Simulation summary

| formula | symmetry | case | method | remark | result | lab value |
|---|---|---|---|---|---|---|
| Zn<sub>3</sub>Cu<sub>2</sub>Li<sub>3</sub> | P4mm, No. 99 | - | PBE | - | density 5.156 g/cm³; mean distance to the nearest neighbour 2.592 Å; lattice constant a 4.290 Å; lattice constant c 6.021 Å; mean distance from the Cu site to its 13 nearest neighbours 2.768 Å | - |
| Pt3CdO6 | Cmmm | - | HSE06@PBE | - | theoretical smallest direct gap 1.144 eV | - |
| Cd<sub>2</sub>SnSe<sub>3</sub> | I4/mmm, No. 139 | - | PET-OMAD-S (machine-learned potential) | - | energy of formation -0.46 eV per atom | - |
| C15 ZrFe2 | Fd-3m | -2.25% uniaxial strain along [110] | PBE | - | net moment 0.96 μB per atom | unstrained ZrFe2 (C15, Fd-3m): saturation moment per atom 1.07 μB (4.2 K) |
| LiPb | P4/mmm | - | PBEsol | - | volume 21.6 Å³ per atom | LiPb (R-3m): volume 22.21 Å³/atom (diffraction) |
| YIn<sub>2</sub>Sc<sub>2</sub>N<sub>5</sub> | Imm2, No. 44 | - | mBJ | - | theoretical smallest direct gap 1.939 eV | - |
| NbP | I41md | +1.5% biaxial strain in the (001) plane | PBEsol | without LO-TO splitting | top optical phonon 387 cm⁻¹ | unstrained NbP (non-centrosymmetric body-centred tetragonal (NbAs type), I41md): highest zone-centre phonon 389.2 cm⁻¹ (single crystal, 300 K, polarized micro-Raman) |
| CoNi2Si6 | I4/mmm | +1% biaxial strain in the (110) plane | SevenNet-l3i5 (machine-learned potential) | - | energy relative to the unstrained cell 0.809 meV/atom; mean in-plane stress, positive in tension 1.008 GPa | - |
| wurtzite MnTe | - | at 3 GPa | PET-OMat-S (machine-learned potential) | - | enthalpy relative to the zinc blende structure -5.02 meV/atom | - |
| Ti<sub>5</sub>Se<sub>4</sub> | I4/m, No. 87 | +0.75% biaxial strain in the (001) plane | PBE | - | volume 18.5 Å³ per atom | - |
| ZnMgSi<sub>2</sub>N<sub>4</sub> | Pc, No. 7 | at 10 GPa | LDA | - | mean electron mass 0.38 electron masses | - |
| MoW<sub>3</sub>S<sub>7</sub>Se | P3m1, No. 156 | -0.5% uniaxial strain along [1-100] | PBE+D3(BJ) | - | hole mass (harmonic mean over directions) 0.861 m_e; energy relative to the unstrained cell 0.354 meV/atom; uniaxial stress, positive in tension -1.164 GPa | - |
| NbSnBa<sub>2</sub>O<sub>6</sub> | P4/mmm, No. 123 | - | SevenNet-l3i5 (machine-learned potential) | - | shear modulus (Hill average) 78.67 GPa; Young's modulus (Hill average) 197.2 GPa; elastic constant C11 260.6 GPa; elastic constant C12 62.99 GPa; elastic constant C13 77.76 GPa; elastic constant C33 242.5 GPa | - |
| orthorhombic AgCoZr2 | Amm2 | - | PBE | - | longest distance from Ag to its first shell of neighbours 3.326 Å | - |
| Sn3ZnO4 | P-1 | - | B3LYP | doubtful: it includes the strain energy of another functional's geometry | energy relative to the Pmm2 order with 35% unlike pairs -9.017 meV/atom | - |
| InGaBSb3 | P3m1 | - | SCAN | - | theoretical band gap 0.00 eV | - |
| ordered W<sub>0.5</sub>Mo<sub>0.5</sub>Si<sub>2</sub> | Cmme, No. 67 | +2% biaxial strain in the (010) plane | PBEsol | - | longest distance from W to its first shell of neighbours 2.647 Å; strain normal to the (010) plane -0.675 % | - |
| Fe<sub>4</sub>YCaO<sub>7</sub> | C2, No. 5 | - | PBE+U | - | largest spin moment on one atom 3.940 μB | - |
| tetragonal perovskite TiPbO<sub>3</sub> | - | - | PBE | without LO-TO splitting | top optical phonon 750 cm⁻¹ | highest zone-centre phonon 626.8 cm⁻¹ (tetragonal perovskite, ceramic, 300 K, unpolarised Raman) |
| NbScLaNaO<sub>6</sub> | C2/m, No. 12 | +3% uniaxial strain along [100] | PBEsol | doubtful | mean electron mass 0.84 electron masses | - |
| Nb<sub>2</sub>Ag<sub>2</sub>O<sub>3</sub>Se<sub>3</sub> | R3, No. 146 | at 4 GPa | PBE | - | lattice constant a 6.225 Å; lattice constant c 15.45 Å; density 6.597 g/cm³; mean distance to the nearest neighbour 2.246 Å | - |
| GaAlN2 | P3m1 | -1.5% biaxial strain in the (0001) plane | MACE-MPA-0+D3(BJ) (machine-learned potential) | - | energy relative to the unstrained cell 6.870 meV/atom; mean in-plane stress, positive in tension -6.937 GPa | - |
| CSi<sub>3</sub>O<sub>8</sub> | R3m, No. 160 | - | PBEsol | - | lattice constant a 5.040 Å; lattice constant c 24.82 Å; density 2.047 g/cm³; mean distance to the nearest neighbour 1.500 Å | - |
| ordered Hf<sub>0.25</sub>Ti<sub>0.75</sub>Si | P2<sub>1</sub>/m, No. 11 | +1.5% biaxial strain in the (001) plane | r2SCAN+rVV10 | - | density of states within about 0.4 eV of the Fermi level 0.376 states/eV per atom | - |